Computed values

| compound | space group | case | theory | result | observed |
|---|---|---|---|---|---|
| cubic magnesium germanide | - | (1 1 1) surface plane, film 7.3 angstroms in thickness | r²SCAN | calculated minimum direct energy gap 1.220 eV | bulk Mg2Ge (fluorite, Fm-3m): smallest direct gap 1.6 eV (Γ15 to Γ1 transition, from optical spectra) |
| cobalt nickel silicide (CoNiSi4) | R-3m, rhombohedral | - | r²SCAN | length of lattice vector a 3.767 Å; lattice parameter c 18.50 Å | - |
| zinc-blende cadmium telluride | F-43m, cubic | gallium substituting for cadmium, substitution level 1/16 | GGA-PBEsol | substitution energy 1.00 eV | - |
| silver tungsten oxide (Ag4WO4) | I4/mmm, tetragonal | (1 1 0) surface plane, film 9.9 angstroms in thickness | r²SCAN | average nearest-neighbor distance 2.086 Å; extent of the slab's atomic coordinates along the surface normal 7.919 Å; minimum interatomic distance 1.864 Å | - |
| ordered Mg0.5Zn0.5Se | - | film with its surfaces parallel to the (11-20) planes, ≈10 Å thick, Se → O substitution at the outermost Se sites | GGA-PBEsol | average nearest-neighbor distance 2.163 Å; vertical distance between the top and bottom atoms 6.630 Å; substituent–host nearest-neighbor distance in the film 1.884 Å | - |
| lanthanum | - | film with its surfaces parallel to the (0001) planes, ≈12 Å thick, La → Y substitution at the outermost La sites | DFT-LDA | vacuum work function 3.54 eV | - |
| ordered Zr0.5Ti0.5Se2 | - | niobium substituting for titanium in a sheet, dopant: Nb, 25% | GGA-PBE | vertical distance between the top and bottom atoms 3.231 Å; doped-site bond distance d_avg, averaged over the 6 nearest neighbours 2.620 Å; per-atom area change ΔA/A0 -0.562 % | - |
| calcium diantimonide | Cmcm, orthorhombic | neutral oxygen interstitial defect, supercell size: 30 atoms | GGA-PBEsol | largest displacement magnitude among host-lattice atoms 0.298 Å | - |
| VW2Ge2Si4 | Fmmm | (010) surface, 4.0 Å film | GGA-PBE | specific surface energy 1.89 J m⁻² | - |
| iridium cobalt silicide (IrCoSi2) | P21, monoclinic | (1 0 0) surface plane, film 9.2 angstroms in thickness | RPBE | calculated Eg 0.00 eV | - |
| stishovite (silica) | - | neutral oxygen vacancy defect, supercell size: 24 atoms | GGA-PBE | calculated widest gap in the density of states around EF 3.480 eV; calculated E_gap (HOMO-LUMO) 3.480 eV | undoped SiO2 (P42/mnm): optical gap 8.75 eV (single crystal, 290 K, optical absorption threshold) |
| TiSi3C4 | Pmm2, orthorhombic | - | GGA-PBEsol | length of lattice vector a 3.126 Å; unit-cell edge length b 6.320 Å; lattice parameter c 4.463 Å | - |